Simulation summary

formula	symmetry	case	method	result	measured
Cd2ZnCl6	P-3m1, No. 164	-	PBE+D3(BJ)	volume 23.8 Å³/atom	-
Li8PtO6	R-3, No. 148	under 5 GPa pressure	PET-OMat-S (machine-learned potential)	volume 8.3 Å³/atom	-
Mo4S3Te5	Cm, No. 8	under uniaxial strain of -3.6% in the [010] direction, other dimensions fixed	r2SCAN+rVV10	theoretical smallest direct gap 0.953 eV	-
AlSb (aluminum antimonide)	-	-	WC	volume 29.1 Å³/atom	volume 28.86 Å³/atom (diffraction)
Na2La2Si3O10	I4/mmm, No. 139	-	DFT (PBEsol)	hole mass (harmonic mean over directions) 1.287 m_e	-
AuInSSe	R3m, No. 160	under 4 GPa pressure	DFT (PBE)	lattice constant a 3.888 Å; lattice constant c 18.71 Å; density 8.599 g/cm³; mean distance to the nearest neighbour 2.704 Å; shortest distance from In to its first shell of neighbours 2.705 Å; longest distance from In to its first shell of neighbours 2.808 Å	-
CSi11	P3m1, No. 156	-	GFN1-xTB (tight binding)	volume 20.2 Å³/atom	-
InGa3Al2N6	Cm, No. 8	-	DFT (PBEsol)	lattice constant a 16.78 Å; lattice constant b 3.207 Å; lattice constant c 5.206 Å; density 5.479 g/cm³; mean distance to the nearest neighbour 1.927 Å; β of the conventional cell 90.24 °	-